Computed values

| compound | symmetry | system | theory | remark | result | measured |
|---|---|---|---|---|---|---|
| KLiTe | P4/nmm | - | GGA-PBEsol | - | a-axis length 4.775 angstrom; cell parameter along the c axis 7.646 angstrom; density ρ 3.308 g cm⁻³; mean nearest-neighbour distance 3.060 angstrom | a = 4.839, c = 7.717 Å (diffraction) |
| InAl4AsPSb3 | Cm | - | PET-OMat-S (machine-learned potential) | - | heat of formation -0.25 eV/atom | - |
| ScSn2NbO6 | Amm2 | - | PET-OMAD-S (machine-learned potential) | - | bulk modulus B 98 GPa | - |
| Hf4AlPC2 | P-6m2 | on the lattice of Hf4InPC2 | r²SCAN | without LO-TO splitting | top zone-centre optical mode 535 cm^-1 | - |
| CuSb2 | Pnnm | - | HSE | without LO-TO splitting | top zone-centre optical mode 193 cm^-1 | - |
| HfPSe | Immm | - | GGA-PBEsol | - | average volume per atom 18.2 Å3/atom | - |
| Ca2SiSe2S2 | Cc | - | DFT-LDA | - | effective mass of electrons 0.63 mₑ | - |
| WSn | P6/mmm | - | N12-SX | - | DOS within ~0.2 eV of EF 0.395 states/eV per atom | - |
| NbP4 | C2/c | - | PET-MAD-S 1.6 (machine-learned potential) | - | average volume per atom 17.5 Å3/atom | - |
| Y3As2Bi | P-3m1 | - | rMS-RPBEl | doubtful: it includes the strain energy of another functional's geometry | heat of formation -1.38 eV/atom | - |
| Sr2H4SeS3 | Cm | uniaxial strain ∥ [001]: -1% | GW (G0W0@r2SCAN) | - | calculated electronic band gap 5.56 eV | - |
| Ti2TaBi | P4/mmm | - | DFT-LDA | - | average volume per atom 17.8 Å3/atom | - |
| SrZnO2 | R-3m | - | GGA-PBEsol | without LO-TO splitting | top zone-centre optical mode 759 cm^-1 | - |
| Na2TaBiO6 | R3 | - | HSE | - | calculated direct gap Eg,dir 3.073 eV | - |
| Mo2RuRh3Si2 | I4mm | -1.6% uniaxial strain along [110] | HSE | - | calculated electronic band gap 0.00 eV | - |
| Cu2CdSiSTeSe2 | Cm | - | HSE | - | heat of formation -0.49 eV/atom | - |